DFT results

Boltzmann equation in PET-MAD, on a structure that the potential relaxed and DFT didn't gives SnCuTlSe<sub>3</sub> (space group C2/m, monoclinic) (temperature: 300) a directionally averaged lattice contribution to the thermal conductivity at 300 K (MLFF + BTE) of 0.61 W/m-K, a lattice thermal conductivity along the most conductive direction at 300 K from the Boltzmann transport equation with a machine-learned potential of 0.78 W/m-K, a min. principal κ<sub>L</sub> (300 K, BTE, MLIP) of 0.29 W/m-K, a ratio of largest to smallest principal lattice thermal conductivity at 300 K from the phonon Boltzmann equation with a machine-learnt potential of 2.71, an average lattice thermal conductivity without isotope scattering at 300 K from the Boltzmann transport equation with a machine-learned interatomic potential of 0.61 W/m-K and a MLIP-BTE average phonon linewidth normalized by frequency at 300 K of 4.0 %.
Boltzmann equation in PET-MAD, on a structure that the potential relaxed and DFT didn't predicts that CaTh2N2F4 (space group I4/mmm) (temperature: 300) has a directionally averaged lattice contribution to the thermal conductivity at 300 K (MLFF + BTE) of 4.12 W/m-K, a lattice thermal conductivity along the most conductive direction at 300 K from the Boltzmann transport equation with a machine-learned potential of 5.39 W/m-K, a min. principal κ<sub>L</sub> (300 K, BTE, MLIP) of 1.59 W/m-K, a ratio of largest to smallest principal lattice thermal conductivity at 300 K from the phonon Boltzmann equation with a machine-learnt potential of 3.39, an average lattice thermal conductivity without isotope scattering at 300 K from the Boltzmann transport equation with a machine-learned interatomic potential of 4.12 W/m-K and a MLIP-BTE average phonon linewidth normalized by frequency at 300 K of 5.2 %.
Boltzmann equation in PET-MAD, on a structure that the potential relaxed and DFT didn't gives AuNa<sub>2</sub>RbO<sub>2</sub> (space group Pnnm, orthorhombic) (temperature: 300) a directionally averaged lattice contribution to the thermal conductivity at 300 K (MLFF + BTE) of 2.02 W/m-K, a lattice thermal conductivity along the most conductive direction at 300 K from the Boltzmann transport equation with a machine-learned potential of 2.23 W/m-K, a min. principal κ<sub>L</sub> (300 K, BTE, MLIP) of 1.83 W/m-K, a ratio of largest to smallest principal lattice thermal conductivity at 300 K from the phonon Boltzmann equation with a machine-learnt potential of 1.22, an average lattice thermal conductivity without isotope scattering at 300 K from the Boltzmann transport equation with a machine-learned interatomic potential of 2.02 W/m-K and a MLIP-BTE average phonon linewidth normalized by frequency at 300 K of 3.6 %.
Boltzmann equation in PET-OMAD (on a structure that the potential relaxed and DFT didn't) predicts that NaGeP (space group P6<sub>3</sub>mc, hexagonal) (temperature: 300) has a directionally averaged lattice contribution to the thermal conductivity at 300 K (MLFF + BTE) of 6.20 W/m-K, a lattice thermal conductivity along the most conductive direction at 300 K from the Boltzmann transport equation with a machine-learned potential of 8.10 W/m-K, a min. principal κ<sub>L</sub> (300 K, BTE, MLIP) of 2.30 W/m-K, a ratio of largest to smallest principal lattice thermal conductivity at 300 K from the phonon Boltzmann equation with a machine-learnt potential of 3.50, an average lattice thermal conductivity without isotope scattering at 300 K from the Boltzmann transport equation with a machine-learned interatomic potential of 6.50 W/m-K and a MLIP-BTE average phonon linewidth normalized by frequency at 300 K of 1.6 %.
Boltzmann equation in PET-MAD, on a structure that the potential relaxed and DFT didn't predicts that Ba3SiO (space group Pnma) (temperature: 300) has a directionally averaged lattice contribution to the thermal conductivity at 300 K (MLFF + BTE) of 1.32 W/m-K, a lattice thermal conductivity along the most conductive direction at 300 K from the Boltzmann transport equation with a machine-learned potential of 1.51 W/m-K, a min. principal κ<sub>L</sub> (300 K, BTE, MLIP) of 1.22 W/m-K, a ratio of largest to smallest principal lattice thermal conductivity at 300 K from the phonon Boltzmann equation with a machine-learnt potential of 1.24, an average lattice thermal conductivity without isotope scattering at 300 K from the Boltzmann transport equation with a machine-learned interatomic potential of 1.32 W/m-K and a MLIP-BTE average phonon linewidth normalized by frequency at 300 K of 5.2 %. In experiments on it, the thermal conductivity is 1 W/(m K) (polycrystal, 87% dense, 300 K, less the electrons' part, laser flash).
Boltzmann equation in PET-OMAD, on a structure that the potential relaxed and DFT didn't predicts that ScGaO3 (space group R3c) (temperature: 300) has a directionally averaged lattice contribution to the thermal conductivity at 300 K (MLFF + BTE) of 8.57 W/m-K, a lattice thermal conductivity along the most conductive direction at 300 K from the Boltzmann transport equation with a machine-learned potential of 8.69 W/m-K, a min. principal κ<sub>L</sub> (300 K, BTE, MLIP) of 8.51 W/m-K, a ratio of largest to smallest principal lattice thermal conductivity at 300 K from the phonon Boltzmann equation with a machine-learnt potential of 1.02, an average lattice thermal conductivity without isotope scattering at 300 K from the Boltzmann transport equation with a machine-learned interatomic potential of 8.60 W/m-K and a MLIP-BTE average phonon linewidth normalized by frequency at 300 K of 2.5 %.
Boltzmann equation in PET-MAD, on a structure that the potential relaxed and DFT didn't gives 2H-TaNaS<sub>2</sub> (temperature: 300) a directionally averaged lattice contribution to the thermal conductivity at 300 K (MLFF + BTE) of 14.40 W/m-K, a lattice thermal conductivity along the most conductive direction at 300 K from the Boltzmann transport equation with a machine-learned potential of 18.61 W/m-K, a min. principal κ<sub>L</sub> (300 K, BTE, MLIP) of 5.96 W/m-K, a ratio of largest to smallest principal lattice thermal conductivity at 300 K from the phonon Boltzmann equation with a machine-learnt potential of 3.12, an average lattice thermal conductivity without isotope scattering at 300 K from the Boltzmann transport equation with a machine-learned interatomic potential of 14.45 W/m-K and a MLIP-BTE average phonon linewidth normalized by frequency at 300 K of 1.0 %.
Boltzmann equation in PET-MAD (on a structure that the potential relaxed and DFT didn't) predicts that α-Na<sub>2</sub>S<sub>2</sub> (space group P-62m, hexagonal) (temperature: 300) has a directionally averaged lattice contribution to the thermal conductivity at 300 K (MLFF + BTE) of 2.20 W/m-K, a lattice thermal conductivity along the most conductive direction at 300 K from the Boltzmann transport equation with a machine-learned potential of 2.30 W/m-K, a min. principal κ<sub>L</sub> (300 K, BTE, MLIP) of 2.00 W/m-K, a ratio of largest to smallest principal lattice thermal conductivity at 300 K from the phonon Boltzmann equation with a machine-learnt potential of 1.13, an average lattice thermal conductivity without isotope scattering at 300 K from the Boltzmann transport equation with a machine-learned interatomic potential of 2.20 W/m-K and a MLIP-BTE average phonon linewidth normalized by frequency at 300 K of 4.6 %.
Boltzmann equation in PET-MAD, on a structure that the potential relaxed and DFT didn't gives MoLa<sub>6</sub>O<sub>12</sub> (space group R-3, rhombohedral) (temperature: 300) a directionally averaged lattice contribution to the thermal conductivity at 300 K (MLFF + BTE) of 2.25 W/m-K, a lattice thermal conductivity along the most conductive direction at 300 K from the Boltzmann transport equation with a machine-learned potential of 2.57 W/m-K, a min. principal κ<sub>L</sub> (300 K, BTE, MLIP) of 2.10 W/m-K, a ratio of largest to smallest principal lattice thermal conductivity at 300 K from the phonon Boltzmann equation with a machine-learnt potential of 1.23, an average lattice thermal conductivity without isotope scattering at 300 K from the Boltzmann transport equation with a machine-learned interatomic potential of 2.26 W/m-K and a MLIP-BTE average phonon linewidth normalized by frequency at 300 K of 4.7 %.
Boltzmann equation in PET-MAD, on a structure that the potential relaxed and DFT didn't gives Ca<sub>3</sub>BaS<sub>4</sub> (space group P4/mmm, tetragonal) (temperature: 300) a directionally averaged lattice contribution to the thermal conductivity at 300 K (MLFF + BTE) of 4.32 W/m-K, a lattice thermal conductivity along the most conductive direction at 300 K from the Boltzmann transport equation with a machine-learned potential of 5.09 W/m-K, a min. principal κ<sub>L</sub> (300 K, BTE, MLIP) of 2.79 W/m-K, a ratio of largest to smallest principal lattice thermal conductivity at 300 K from the phonon Boltzmann equation with a machine-learnt potential of 1.82, an average lattice thermal conductivity without isotope scattering at 300 K from the Boltzmann transport equation with a machine-learned interatomic potential of 4.36 W/m-K and a MLIP-BTE average phonon linewidth normalized by frequency at 300 K of 4.0 %.
Boltzmann equation in PET-MAD, on a structure that the potential relaxed and DFT didn't gives La2O2(SO4) (space group C2/c) (temperature: 300) a directionally averaged lattice contribution to the thermal conductivity at 300 K (MLFF + BTE) of 2.73 W/m-K, a lattice thermal conductivity along the most conductive direction at 300 K from the Boltzmann transport equation with a machine-learned potential of 3.25 W/m-K, a min. principal κ<sub>L</sub> (300 K, BTE, MLIP) of 1.71 W/m-K, a ratio of largest to smallest principal lattice thermal conductivity at 300 K from the phonon Boltzmann equation with a machine-learnt potential of 1.90, an average lattice thermal conductivity without isotope scattering at 300 K from the Boltzmann transport equation with a machine-learned interatomic potential of 2.75 W/m-K and a MLIP-BTE average phonon linewidth normalized by frequency at 300 K of 3.3 %.
Boltzmann equation in PET-MAD, on a structure that the potential relaxed and DFT didn't gives Ga<sub>2</sub>SrS<sub>4</sub> (space group Cccm, orthorhombic) (temperature: 300) a directionally averaged lattice contribution to the thermal conductivity at 300 K (MLFF + BTE) of 3.38 W/m-K, a lattice thermal conductivity along the most conductive direction at 300 K from the Boltzmann transport equation with a machine-learned potential of 5.40 W/m-K, a min. principal κ<sub>L</sub> (300 K, BTE, MLIP) of 2.37 W/m-K, a ratio of largest to smallest principal lattice thermal conductivity at 300 K from the phonon Boltzmann equation with a machine-learnt potential of 2.28, an average lattice thermal conductivity without isotope scattering at 300 K from the Boltzmann transport equation with a machine-learned interatomic potential of 3.41 W/m-K and a MLIP-BTE average phonon linewidth normalized by frequency at 300 K of 2.5 %.
Boltzmann equation in PET-MAD, on a structure that the potential relaxed and DFT didn't gives Li2GeMoN4 (space group Pmn21) (temperature: 300) a directionally averaged lattice contribution to the thermal conductivity at 300 K (MLFF + BTE) of 29.36 W/m-K, a lattice thermal conductivity along the most conductive direction at 300 K from the Boltzmann transport equation with a machine-learned potential of 48.35 W/m-K, a min. principal κ<sub>L</sub> (300 K, BTE, MLIP) of 13.52 W/m-K, a ratio of largest to smallest principal lattice thermal conductivity at 300 K from the phonon Boltzmann equation with a machine-learnt potential of 3.58, an average lattice thermal conductivity without isotope scattering at 300 K from the Boltzmann transport equation with a machine-learned interatomic potential of 32.64 W/m-K and a MLIP-BTE average phonon linewidth normalized by frequency at 300 K of 0.7 %.
Boltzmann equation in PET-OMAD (on a structure that the potential relaxed and DFT didn't) predicts that OsCl2 (space group Pnnm) (temperature: 300) has a directionally averaged lattice contribution to the thermal conductivity at 300 K (MLFF + BTE) of 20.00 W/m-K, a lattice thermal conductivity along the most conductive direction at 300 K from the Boltzmann transport equation with a machine-learned potential of 26.10 W/m-K, a min. principal κ<sub>L</sub> (300 K, BTE, MLIP) of 15.5 W/m-K, a ratio of largest to smallest principal lattice thermal conductivity at 300 K from the phonon Boltzmann equation with a machine-learnt potential of 1.68, an average lattice thermal conductivity without isotope scattering at 300 K from the Boltzmann transport equation with a machine-learned interatomic potential of 20.80 W/m-K and a MLIP-BTE average phonon linewidth normalized by frequency at 300 K of 0.6 %.
Boltzmann equation in PET-MAD, on a structure that the potential relaxed and DFT didn't predicts that HgSrO<sub>2</sub> (space group R-3m, rhombohedral) (temperature: 300) has a directionally averaged lattice contribution to the thermal conductivity at 300 K (MLFF + BTE) of 12.53 W/m-K, a lattice thermal conductivity along the most conductive direction at 300 K from the Boltzmann transport equation with a machine-learned potential of 18.23 W/m-K, a min. principal κ<sub>L</sub> (300 K, BTE, MLIP) of 9.67 W/m-K, a ratio of largest to smallest principal lattice thermal conductivity at 300 K from the phonon Boltzmann equation with a machine-learnt potential of 1.89, an average lattice thermal conductivity without isotope scattering at 300 K from the Boltzmann transport equation with a machine-learned interatomic potential of 12.64 W/m-K and a MLIP-BTE average phonon linewidth normalized by frequency at 300 K of 2.0 %.
Boltzmann equation in PET-MAD, on a structure that the potential relaxed and DFT didn't gives RhBiO<sub>3</sub> (space group Cmcm, orthorhombic) (temperature: 300) a directionally averaged lattice contribution to the thermal conductivity at 300 K (MLFF + BTE) of 15.09 W/m-K, a lattice thermal conductivity along the most conductive direction at 300 K from the Boltzmann transport equation with a machine-learned potential of 26.48 W/m-K, a min. principal κ<sub>L</sub> (300 K, BTE, MLIP) of 5.98 W/m-K, a ratio of largest to smallest principal lattice thermal conductivity at 300 K from the phonon Boltzmann equation with a machine-learnt potential of 4.43, an average lattice thermal conductivity without isotope scattering at 300 K from the Boltzmann transport equation with a machine-learned interatomic potential of 15.11 W/m-K and a MLIP-BTE average phonon linewidth normalized by frequency at 300 K of 1.2 %.